DFT results

Crystal	Space group	Case	Method	Cell volume per atom [Å3/atom]	measured
B2 CoGa	-	-	PBEsol	11	volume 11.92 Å³/atom (diffraction)
Pd₂AlSn	P2₁/c	periodic 2/2 multilayer	PBEsol	17	-
B1 indium(III) phosphide	-	-	GFN1-xTB (tight binding)	20	InP (F-43m): volume 25.27 Å³/atom (diffraction)
ordered Ta₁.₅Nb₁.₅Te	R32	periodic 1/1 multilayer	HSE06	18	-
Ta₂GaC	R3m	-	r2SCAN	14	-
Ti₆NbMoCu₄	Pmmm	periodic 2/2 multilayer	PBEsol	15	-
ZrPtSi₂	Cmcm	-	HSE06	16	-
La₂PdPtGe₄	Amm2	periodic 1/1 multilayer	r2SCAN	21	-